Simulation summary

formula; symmetry; system; method; remark; result; experiment
RhIn3; Pnma; -; r²SCAN-L; doubtful: it includes the strain energy of another functional's geometry; ΔEf -0.31 eV atom⁻¹; -
L10 VIr; -; -; r2SCAN meta-GGA; -; volume 13.6 Å³/atom; volume 13.79 Å³/atom (diffraction)
Cd8S3O2SeTe2; Pmm2; -; DFT (PBEsol); -; "reflectance at 589 nm 23.58 %; refractive index at a wavelength of 589 nm 2.818; k at 589 nm 0.415; refractive index at a wavelength of 193 nm 1.752; k at 193 nm 1.842"; -
Fe3AlInSi3; P-1; ε_biax = +2% in the (001) plane; r2SCAN meta-GGA; -; mean in-plane stress σ∥ (positive = tensile) 6.325 GPa; -
Ca6In2O; Fm-3m; ε_biax = -1% in the (110) plane; SevenNet-0 (machine-learned potential); -; "elastic strain energy 1.077 meV atom⁻¹; mean in-plane stress σ∥ (positive = tensile) -0.617 GPa"; -
Ca4Co3Ir3Pb2; R-3m; ε_biax = +3% in the (0001) plane; r2SCAN meta-GGA; -; "lattice parameter a 5.656 angstrom; unit-cell edge length c 26.61 angstrom; density ρ 8.974 g/cm³; average nearest-neighbor distance ⟨dNN⟩ 2.849 angstrom; shortest Ca–neighbor distance in the first coordination shell 3.009 angstrom; longest Ca–neighbour distance in the first coordination sphere 3.624 angstrom"; -
Ti3Sn; Cmcm; at 12 GPa; r2SCAN meta-GGA; -; electronic density of states near the Fermi level (within about 0.2 eV) 0.772 states/eV per atom; -
Fe5CoPd4; Cmmm; -; DFT (PBEsol); -; volume 12.8 Å³/atom; -